Calculated properties

r2SCAN run on SnSi₂Ge₃ (space group Cmc2₁, orthorhombic) finished: volume = 23.4 Å³ per atom
PET-OMAD-S (machine-learned potential) run on NaMgAs (space group P4/nmm) finished: volume = 22.8 Å³ per atom; vs measured: volume 23.18 Å³/atom (diffraction)
PBE run on TaWMoAsP₂ (space group Cm, monoclinic) finished: volume = 15.6 Å³ per atom
PET-MAD-S 1.6 (machine-learned potential) run on Cs₂HF (space group R3̄m, rhombohedral) finished: volume = 29.3 Å³ per atom